DFT results

r²SCAN0 run on Cd4P2I3 in Pbca, on the r2SCAN+rVV10 structure finished: calculated band gap Eg = 3.32 eV
BEEF-vdW run on RbTi2(PO4)3 in R-3c finished: calculated band gap Eg = 2.63 eV
optB88-vdW run on zinc-blende BeS in F-43m finished: formation energy from the elements = -1.24 eV/atom [observed: formation enthalpy -56.1 kcal/mol (298 K)]
rVV10 run on Y₃Sc₂Al₃O₁₂ garnet finished: cell parameter a = 12.451 angstrom [observed: a = 12.324 Å]
r²SCAN+rVV10 run on RuIn₃ in P4₂/mnm finished: formation energy from the elements = -0.23 eV/atom
PBE+U run on calcite-type manganous carbonate finished: volume per atom = 10.8 Å3/atom [observed: volume 10.28 Å³/atom (diffraction)]
r²SCAN+D3 run on CaTa2O6 in Pnma finished: ion-clamped dielectric constant = 4.57
rVV10 run on millerite (nickel sulphide) in R3m finished: spin moment of nickel = 0.00 μB [observed: NiS (B8, P63/mmc): ordered moment 1.5 μB (for Ni, 0 K)]
MACE-MPA-0 (a learned potential that was trained on PBE), at its own relaxed structure and not DFT's run on CaC2-type LuC2 in I4/mmm finished: formation energy from the elements = -0.18 eV/atom [observed: formation enthalpy -0.404 eV/atom (298 K)]
revPBE run on tetragonal BiOCl in P4/nmm (remark: it relaxed far from the starting structure) finished: volume per atom = 26.0 Å3/atom [observed: volume 18.59 Å³/atom (diffraction)]
vdW-DF-cx run on C14 YOs₂ finished: spin moment of osmium = 0.00 μB
vdW-DF3-opt2 run on IrGe in Pnma finished: volume per atom = 15.8 Å3/atom [observed: volume 15.37 Å³/atom (diffraction)]
RPBE, Reuss's bound, as under hydrostatic pressure run on neodymium(III) phosphate in P2₁/c finished: bulk modulus B0 = 89 GPa [observed: bulk modulus 127 GPa (polycrystal)]
HSEsol run on chromium germanium carbide MAX phase in P6₃/mmc finished: cell parameter a = 3.000 angstrom, lattice constant c = 12.268 angstrom [observed: a = 2.955, c = 12.107 Å (powder XRD)]
BEEF-vdW run on Co2TiGa in Fm-3m finished: spin moment of cobalt = 0.67 μB
r²SCANh run on LuAg₂ in I4/mmm finished: volume per atom = 20.1 Å3/atom